Calculated properties

Formula, Symmetry, System, Method, Remark, Result, measured
Mo5Al2C2N, R-3m, -, PET-OMat-S (machine-learned potential), -, average volume per atom 12.6 Å³ per atom, -
MoZn5, P-62m, -, DFT-HSE06, without LO-TO splitting, highest phonon wavenumber at q = 0 (without LO–TO splitting) 245 cm^-1, -
ordered Zn0.75Hg0.25Se0.5Te0.5, Amm2, -, PET-OMat-S (machine-learned potential), -, ΔEf -0.45 eV per atom, -
TiSi2O6, C2, -, DFT-PBEsol, doubtful, me* 5.58 m_0, -
CoNiPt2, Pmm2, -, PET-OMat-S (machine-learned potential), -, Voigt–Reuss–Hill shear modulus 93.42 GPa; VRH Young's modulus 240.0 GPa; highest Γ-point phonon frequency of the simulation cell 227.0 cm^-1; total energy minus that of the Pmmm configuration in which 17% of pairs are unlike -2.508 meV atom⁻¹; isotropic Poisson ratio (VRH) 0.284; polycrystalline longitudinal elastic wave velocity vl 4.436 km s⁻¹, -
ordered Sn0.5Ge0.5S, R-3m, -, DFT-PBEsol, -, ΔEf -0.35 eV per atom, -
Pd5SnPb, P4/mmm, -1% uniaxial strain along [001], DFT-PBEsol, -, DOS within ~0.2 eV of EF 0.236 states/eV per atom; strain energy Es 0.528 meV atom⁻¹; tension-positive uniaxial stress -0.888 GPa, -
CdTiN2, I-42d, -, DFT-PBEsol, -, bulk modulus B0 150 GPa, -
Cu2NbVO6, R3, -3% uniaxial strain along [0001], DFT-HSE06, -, average volume per atom 10.7 Å³ per atom, -
Sc4As2SbSe, P2/m, +3.6% biaxial strain in the (001) plane, DFT (LDA), -, DOS within ~0.2 eV of EF 0.342 states/eV per atom, -
Y4ZrN5, I4/m, -, DFT-r2SCAN, -, mass density 6.130 g/cc; average nearest-neighbor distance ⟨dNN⟩ 2.355 Å; unit-cell parameter a 7.621 Å; lattice constant c 4.822 Å; average Zr-site bond length (6 nearest neighbors) 2.340 Å, -
Ti6IrCo, I4/mmm, -, MACE-MPA-0 (machine-learned potential), -, bulk modulus B0 151 GPa, -
TaFeNi2, P4/mmm, -, DFT-HSE06, doubtful: the cell isn't fully relaxed, ΔEf -0.04 eV per atom, -
WMo3CrC5, Amm2, -, LAK, -, theoretical electronic band gap 0.00 eV, -
AlGa3P2As2, Cm, at 3 GPa, DFT-r2SCAN, -, unit-cell parameter a 12.90 Å; unit cell dimension b 3.889 Å; lattice constant c 6.732 Å; mass density 4.474 g/cc; average nearest-neighbor distance ⟨dNN⟩ 2.359 Å; shortest center-to-vertex distance in the Al coordination polyhedron 2.362 Å, -
Hf4Pd2AgAu5, I4mm, I4mm order with 50% unlike pairs, vdW-DF, -, theoretical electronic band gap 0.00 eV, -
columbite calcium metaniobate, -, -, DFT-r2SCAN, -, unit-cell parameter a 15.02 Å; unit cell dimension b 5.783 Å; lattice constant c 5.223 Å; mass density 4.712 g/cc; average nearest-neighbor distance ⟨dNN⟩ 1.913 Å, "a = 14.981, b = 5.749, c = 5.224 Å (powder, X-ray diffraction, on the paper's own axes), density = 4.78 g/cm³ (orthorhombic, single crystal, X-ray density, X-ray diffraction)"
FeCo2PtN, P4/mmm, -, DFT-HSE06, -, net magnetic moment μ 1.41 μ_B/atom, -
URhP2, P4/nmm, -, DFT-r2SCAN, -, ΔEf -0.89 eV per atom, -
NiAu2, C2/m, at 16 GPa, DFT-PBEsol, -, unit-cell parameter a 9.173 Å; unit cell dimension b 2.771 Å; lattice constant c 7.065 Å; mass density 18.19 g/cc; average nearest-neighbor distance ⟨dNN⟩ 2.501 Å; shortest center-to-vertex distance in the Ni coordination polyhedron 2.381 Å, -
IrAsTe, Pca21, -, TASK, -, onset of the high-absorption region (α ≥ 10/μm) 2.182 eV; power reflection coefficient at 589 nm 44.20 %; n(589 nm) 4.950; k at 589 nm 0.276; n(193 nm) 2.007; k at 193 nm 2.621, -
Ta3HfO8, P2/c, -, DFT-HSE06, doubtful: it includes the strain energy of another functional's geometry, energy relative to the I4/mmm ordering -29.04 meV atom⁻¹, -
Ti5TaSb2, P-4m2, -2% uniaxial strain along [001], PBEsol+DMFT, -, highest long-lived on-site d-electron moment in the paramagnetic (PM) phase 0.321 μ_B; max. instantaneous d moment 1.687 μ_B; ratio of the quasiparticle effective mass to the band mass 1.259, -
Ta2CoAl3, P63/mmc, -, MACE-MPA-0 (machine-learned potential), without LO-TO splitting, highest phonon wavenumber at q = 0 (without LO–TO splitting) 466 cm^-1, -
SrCaMg2Cu4, P4/mmm, -1% uniaxial strain along [100], DFT-r2SCAN, -, DOS within ~0.4 eV of EF 0.413 states/eV per atom; strain energy Es 0.346 meV atom⁻¹; tension-positive uniaxial stress -0.300 GPa, -
AlB4P5, Imm2, -, MACE-MPA-0 (machine-learned potential), -, θD from elastic constants 649.2 K, -
HfGe2Si3N8, Pm, -, DFT-r2SCAN, -, average Hf-site bond length (4 nearest neighbors) 1.996 Å, -
La6GeAs2, Amm2, -, DFT (LDA), "doubtful: the cells may differ in a second way, such as a distortion that only some of them made, so their differences needn't come from the stated change", DOS within ~0.2 eV of EF 1.175 states/eV per atom, -
TmMn2Ge2, I4/mmm, +1.5% biaxial strain in the (110) plane, DFT-HSE06, -, net magnetic moment μ 1.93 μ_B/atom, -
MnFeZn2, I4/mmm, at 3 GPa, DFT-HSE06, -, net magnetic moment μ 1.70 μ_B/atom, -
AuInGeSe2S2, C2, -, mTASK, -, me* 0.22 m_0, -
BaScSnF, P4/nmm, -, B1WC, -, theoretical smallest direct gap 1.342 eV, -